Computed values

At the hybrid DFT (HSE06) level, BiZn2VO6 [P-1] shows a calculated least direct gap of 4.08 eV and a calculated band gap with spin-orbit coupling of 3.99 eV. As measured, it has a band gap of 2.4 eV (powder, diffuse reflectance).